crystal  symmetry  system  method  remark  V/N [Å3/atom]  expt.
VSi3C4  Cm, monoclinic  -  r2SCAN meta-GGA  -  10.7  -
Ca2Zn2AsS2Cl  Imm2, orthorhombic  -  PET-MAD-S 1.6 (machine-learned potential)  -  22.5  -
CsKGeCl6  F-43m, cubic  -  LDA+SOC  -  25.1  -
C2ClNO  P-1, triclinic  -  r2SCAN+D3(BJ)-ATM  -  17.5  -
PtAgGa6  P-6m2, hexagonal  -  r2SCAN meta-GGA  doubtful: it relaxed to a cell whose proportions differ from the given one's by over 8%  17.8  -
MgZn4S5  I-4m2  -  PET-MAD-S 1.6 (machine-learned potential)  -  20.2  -
CsAlH2  Cmcm, orthorhombic  -  HSE06 hybrid DFT  -  24.0  -
LaGa6  P4/mmm  -  r2SCAN+SOC  -  20.3  -
In2Ga3P3Te2Se  Pmm2, orthorhombic  -  r2SCAN meta-GGA  -  25.9  -
TaPt  Pmma, orthorhombic  uniaxially strained by +2% along [001]  HSE06 hybrid DFT  -  16.3  -
TiN  -  -  GFN1-xTB (tight binding)  -  9.2  volume 9.51 Å³/atom (diffraction)
MgLu3O  Pm-3m, cubic  -  r2SCAN meta-GGA  -  20.7  -
LuZr2N3  P-3m1, trigonal  -  HSE06 hybrid DFT  -  12.3  -
ScAl3N4  Pm, monoclinic  (100) biaxial strain, ε = +1%  PET-OMat-S+D3(BJ) (machine-learned potential)  -  11.4  -
BaCuSi2  R-3m, rhombohedral  -  DFT-LDA  -  20.4  -
Ti2NbZn  Cmmm, orthorhombic  -  SevenNet-l3i5 (machine-learned potential)  -  16.8  -